Calculated properties

| crystal | space group | functional | incompressibility [GPa] | experimental value |
|---|---|---|---|---|
| Co2MnWO6 | R3, rhombohedral | r2SCAN+U | 159 | - |
| Bi2Pt2O7 pyrochlore | - | r2SCAN | 199 | - |
| Zr2Mn3Ge | P6_3/mmc, hexagonal | r2SCAN | 95 | - |
| MnFe2P3 | Pnma, orthorhombic | r2SCAN | 153 | - |
| MnCr2O8 | P-3, trigonal | r2SCAN+U+rVV10 | 31 | - |
| ScVRh2 | Fm-3m, cubic | r2SCAN | 169 | - |
| SiO2 | I-43m, cubic | r2SCAN | 20 | SiO2 (amorphous): bulk modulus 38 GPa (293 K) |
| MnFeSbO6 | P2_1/c, monoclinic | r2SCAN+U | 202 | - |
| Ge3SiO8 | Cmmm | r2SCAN | 266 | - |
| MnPd8 | I4/mmm | r2SCAN | 175 | - |
| Pb2Mo2O(P2O7)2 | P-1, triclinic | r2SCAN+U | 35 | - |
| Zr2WCrB2N2 | Amm2 | r2SCAN | 274 | - |
| NaAgSc2Se4 | R-3m | r2SCAN | 56 | - |
| Pb6Se5 | C2/m | r2SCAN+rVV10 | 41 | - |
| Ti2WMn2C2 | I4/mmm | PBEsol | 243 | - |
| MgNi2O4 | Imma | r2SCAN+U | 152 | - |
| NaSc2Ti2VN6 | P-3m1, trigonal | PBEsol | 196 | - |
| MgVSiO4 | Pnma, orthorhombic | r2SCAN | 137 | - |
| MgCo2Si4O10F2 | P-1 | r2SCAN+U+rVV10 | 66 | - |
| Zr6MnSb2 | P-62m, hexagonal | r2SCAN | 108 | - |
| Ni2Fe6O9(TeO3)2 | R32, rhombohedral | r2SCAN+U+rVV10 | 72 | - |
| Nb6Mn6ZnGaSi4 | Pmm2, orthorhombic | r2SCAN | 156 | - |
| Ba2TiO4 | I4/mmm | r2SCAN | 114 | - |
| wurtzite AgBr | - | r2SCAN | 32 | AgBr (Fm-3m): bulk modulus 37.77 GPa (isothermal) |
| CaB2C2 | P4/mbm, tetragonal | r2SCAN+rVV10 | 144 | - |
| Sr2AuCdSnBi | P3m1, trigonal | r2SCAN+rVV10 | 47 | - |
| MnScF7 | Imma | r2SCAN+U | 28 | - |
| Nb2RuRh4Pt | I4/mmm, tetragonal | r2SCAN | 280 | - |
| TiMnSb | P4/nmm | r2SCAN | 87 | - |
| CaYAlO4 | I4mm | r2SCAN | 180 | - |
| CoIrBe2 | Fm-3m, cubic | r2SCAN | 203 | - |
| EuYBiAuO6 | P1 | r2SCAN | 121 | - |